First-principles data

phi-AgIn₂ by r2SCAN => lattice constant a 6.852 Å, lattice constant c 5.736 Å; vs lab value: a = 6.881, c = 5.62 Å (diffraction)
tetragonal AlGa₂Zr in I4̄m2 by r2SCAN => lattice constant a 3.888 Å, lattice constant c 9.139 Å, density 6.196 g/cm³, mean distance to the nearest neighbour 2.749 Å, shortest distance between two atoms 2.749 Å
Zr2TiO4 in Fmmm by r2SCAN => lattice constant a 6.177 Å, lattice constant b 6.207 Å, lattice constant c 8.580 Å, density 5.943 g/cm³, mean distance to the nearest neighbour 2.158 Å, mean distance from Ti to its 6 nearest neighbours 2.184 Å
ε-nickel nitride, Cu substitutional on Ni (Cu(Ni)), 1-in-18 replacement by r2SCAN => lattice constant a 4.587 Å, lattice constant c 4.241 Å, mean distance from the doped site to its 2 nearest neighbours 2.014 Å, change in volume per atom 0.703 %
trigonal AuBiInNi₃ in P3m1 by r2SCAN => lattice constant a 4.444 Å, lattice constant c 5.461 Å, density 12.39 g/cm³, mean distance to the nearest neighbour 2.637 Å, shortest distance between two atoms 2.621 Å
NbSn3S8, Ta substituting for Nb in a sheet, 1 in 4 by r2SCAN => lattice constant a 3.598 Å, lattice constant b 12.88 Å, height between the outermost atoms 3.035 Å, mean distance from the doped site to its 6 nearest neighbours 2.479 Å, change in area per atom -0.017 %
AsHf₆Sb₂, slab cut parallel to the (101̄0) plane, thickness: approx. 13 Å, indexing: ordered cell by PBEsol => lattice constant a 3.802 Å, lattice constant b 7.463 Å, mean distance to the nearest neighbour 2.766 Å, height between the outermost atoms 11.04 Å
trigonal CoFe₅ in P3̄m1 by r2SCAN => lattice constant a 2.432 Å, lattice constant c 23.13 Å
2H-molybdenum diselenide in P6₃/mmc, Ca substitutional on Mo (Ca(Mo)), Ca doping level: 12.5% by r2SCAN+D3(BJ) => lattice constant a 3.383 Å, lattice constant c 12.87 Å, mean distance from the doped site to its 6 nearest neighbours 2.707 Å, change in volume per atom 3.844 %
triclinic As₂Au₃La in P1̄ by PBEsol => lattice constant a 4.412 Å, lattice constant b 7.789 Å, lattice constant c 8.332 Å
2H-vanadium disulfide by r2SCAN+D3(BJ) => lattice constant a 3.167 Å, lattice constant c 12.03 Å
triclinic P₂Rb₂Se₆Zn in P1̄, Cl substitutional on Se (Cl(Se)) (site 5 of 6), 1-in-24 replacement by PBEsol => lattice constant a 7.278 Å, lattice constant b 7.872 Å, lattice constant c 12.62 Å, mean distance from the doped site to its 2 nearest neighbours 2.610 Å, change in volume per atom 0.462 %